Calculated properties

DFT (PBEsol) predicts that HfIr5Al4 in P4/mmm has a computed energy band gap of 0.00 eV.
As measured, Al0.4Ga0.6Sb (alloy, F-43m) has a band gap of 1.16 eV (300 K, cast ingot, p-type 8.6e17 to 2.8e18 cm-3, optical). GLLB-SC predicts that Ga3Al2Sb5 in Imm2, no. 44 has a computed energy band gap of 1.06 eV.
HSE06 hybrid DFT predicts that Ta2CoIr3 in R-3m, no. 166 has a computed energy band gap of 0.00 eV.
DFT (PBEsol) predicts that HgMg3SeTe3 in Amm2, no. 38 has a computed energy band gap of 1.01 eV.
r2SCAN meta-GGA gives Ca10CuAg in I4/mmm, no. 139 (-1.2% isotropic strain within the (110) plane) a computed energy band gap of 0.00 eV.
DD-r2SCANH predicts that Mg3ZnO4 in Pmmm, no. 47 (pressure: 8 GPa) has a computed energy band gap of 6.79 eV.
r2SCAN+rVV10 predicts that Ge2STe in R3m, no. 160 (pressure: 2 GPa) has a computed energy band gap of 0.51 eV.
HSE12+SOC gives Al2SeSI2 in P-1 a computed energy band gap of 3.02 eV.
DFT (PBEsol) gives Cs2InGaSe4 in C2, no. 5 a computed energy band gap of 2.18 eV.
HISS+SOC predicts that ZnAu2Sn in Fm-3m, no. 225 has a computed energy band gap of 0.00 eV.
r2SCAN meta-GGA predicts that Cs2Rb2CdP2 in R-3m, no. 166 has a computed energy band gap of 0.94 eV.
LAK gives La6As2SbBi3 in C2/m, no. 12 a computed energy band gap of 0.00 eV.
DFT (PBEsol) predicts that AlB3P2As2 in Cmm2 has a computed energy band gap of 0.43 eV.
HSE03 gives CdSn3Se4 in P4/mmm, no. 123 (sheared by +4.5% between the [100] and [001] axes) a computed energy band gap of 0.00 eV.
rev-vdW-DF2 predicts that CuAu2BiIn in P3m1, no. 156 has a computed energy band gap of 0.00 eV.
As measured, unstrained RuSi (P213) has a band gap of 0.31 eV (activated resistivity). DFT (PBEsol) predicts that FeSi-type RuSi in P2_13, no. 198 (-3% isotropic strain within the (111) plane) (remark: doubtful: the gap is so narrow that the bands may be crossed or inverted) has a computed energy band gap of 0.13 eV.
r2SCAN meta-GGA predicts that SrLaAgCu in F-43m, no. 216 has a computed energy band gap of 0.00 eV.
HISS predicts that Al4N3P in Pm, no. 6 has a computed energy band gap of 2.09 eV.
GW (G₀W₀@r2SCAN) predicts that Al4As3Bi in P-43m, no. 215 (lattice fixed to that of Ga4As3Bi) has a computed energy band gap of 1.13 eV.
vdW-DF-cx predicts that YSc2InN4 in Pmm2 (+2% biaxial strain in the (010) plane) has a computed energy band gap of 0.62 eV.
HSE06 hybrid DFT gives Ca2HfZrSbP3 in Pm (at 1 GPa) a computed energy band gap of 0.00 eV.
HISS+SOC gives K2PbSTe in P2_1/m, no. 11 (sheared by +1.2% between the [100] and [010] axes) a computed energy band gap of 1.57 eV.
DD-RSH-CAM predicts that KTlPb2Cl6 in R3, no. 146 (+3% (10-10) biaxial strain, out-of-plane dimension fixed) has a computed energy band gap of 5.07 eV.
rev-vdW-DF2 gives NiWF6 in R-3, no. 148 a computed energy band gap of 0.00 eV.